DFT results

Compound  Symmetry  System  measured  Method  Result
AlMo  Cmmm  -  -  PBE  volume per atom 15.9 Å3/atom
CrVS₄  P6̄m2  -  -  LDA  total magnetic moment per atom 0.00 μB/atom
AuAgGa2  Fm-3m  -  -  PBE  lowest zone-center optical phonon frequency (negative if imaginary) 62.55 cm^-1
GeO₂  I4̄m2  (100) plane strained biaxially by +2%  unstrained GeO2 (rutile, P42/mnm): band gap 4.68 eV (10 K, optical absorption)  HSE06@PBE  calculated band gap 5.18 eV